Simulation summary

Crystal & Space group & System & experiment & Method & Remark & Volume [Å³/atom] \\
\hline
VRu2Zn & P4/mmm & at a pressure of 4 GPa & - & vdW-DF3-opt2 & - & 13.1 \\
Li3HF2 & Immm & - & - & DFT-r2SCAN & - & 8.0 \\
CsAgS & P4/nmm & - & - & revTPSS & - & 27.8 \\
TaAg & C2/m & - & - & DFT-HSE06 & - & 17.4 \\
BaZnCuSi & R3m & - & - & DFT-r2SCAN & - & 22.2 \\
lanthana (La2O3) & R-3c & - & La2O3 (Ia-3): volume = 18.62 Å³/atom (diffraction) & r2SCAN+rVV10 & - & 17.4 \\
Sn3SeTe2 & C2/m & - & - & DFT-PBEsol & - & 29.4 \\
ordered BaZn0.75Hg0.25As & P1 & - & - & r2SCAN+D3(BJ)-ATM & - & 28.7 \\
ordered AuTe0.5S0.5 & Cmc2_1 & - & - & DFT (LDA) & - & 22.6 \\
Ta2Ni3Rh & R-3m & - & - & SevenNet-l3i5 (machine-learned potential) & - & 13.8 \\
Ti2N & P-3m1 & - & Ti2N (I41/amd): volume = 12.58 Å³/atom (diffraction) & GFN1-xTB (tight binding) & - & 12.1 \\
IrPdO4 & Cmmm & biaxially strained by +2.25% in the (001) plane & - & DFT-PBEsol & doubtful & 11.0 \\
NiAuSn4 & P4/mmm & - & - & PET-OMat-S (machine-learned potential) & - & 23.5 \\
In2SeBr4 & I4/mmm & - & - & DFT-PBEsol & - & 32.7 \\
Zr3Nb2WN6 & P3m1 & - & - & DFT-r2SCAN & - & 11.2 \\
AgAsSe & Pnma & - & - & SOGGA & - & 24.5 \\
Cs5H4F & C2/m & - & - & DFT-PBEsol & - & 29.5 \\
La3Cd2 & I4/mmm & - & - & HSEsol & - & 30.8 \\
Mo2WRu3Ni6 & C2/m & biaxially strained by -1.2% in the (001) plane & - & vdW-DF2 & - & 13.5 \\
Mg2Rh & P-3m1 & - & - & DFT-PBEsol & - & 16.2 \\
ZrNbO4F & P222_1 & - & - & DFT-PBEsol & - & 13.2 \\
Cd2OS & P3m1 & at a pressure of 1.5 GPa & - & DFT (LDA) & - & 19.4 \\
KGaSe2 & C2/c & biaxially strained by +1.6% in the (001) plane & - & DFT-PBEsol & - & 30.0 \\
BaCuSb & Cmcm & - & - & DFT-PBEsol & - & 28.0 \\
BaAu2GaGe & I-4m2 & biaxially strained by -1.5% in the (110) plane & - & r2SCAN+SOC & - & 22.8 \\
γ-H4NBr & - & - & volume = 11.70 Å³/atom (diffraction) & rVV10 & - & 11.1 \\
MoSi2-type Ti2Pd & I4/mmm & uniaxial strain ε = -1.5% along [100] & unstrained Ti2Pd (I4/mmm): volume = 16.00 Å³/atom (diffraction) & DFT-HSE06 & - & 15.8 \\
Ta2Ru2CN & Pm & - & - & DFT-HSE06 & - & 12.4 \\
Al5AgSe8 & F-43m & - & - & DFT-PBEsol & - & 21.6 \\
Ta2Nb2CN & P3m1 & -1% biaxial strain in the (11-20) plane & - & HSE12s+SOC & - & 13.3 \\
Li2CrOCl5 & Cm & - & - & DFT-HSE06 & - & 22.8 \\
Bi2Te5 & C2/m & - & - & MACE-MPA-0+D3(BJ) (machine-learned potential) & doubtful: it relaxed to a cell whose proportions differ from the given one's by over 8% & 33.4 \\